Computed values

Compound, Space group, Case, Theory, Remark, Theoretical band-gap energy [eV], measured
Mn3Ta2O8, I41/a, -, PBE, -, 1.43, -
CsErZnSe3, Cmcm, -, rev-vdW-DF2, 4f levels left out, 2.08, "optical gap = 2.56 eV (for the face normal to the 10.9 Å axis, at an unstated temperature, by optical absorption, on a single crystal)"
galenobismutite (PbBi2S4), -, -, "r²SCAN, corrected for spin-orbit coupling", -, 0.80, -
Ba3Ta2Se9, P21/c, on the r2SCAN+rVV10 structure, r²SCANh, -, 2.02, "band gap = 1.6 eV (monoclinic Ba3TM2Se9 type, powder, 298 K, UV-vis diffuse reflectance)"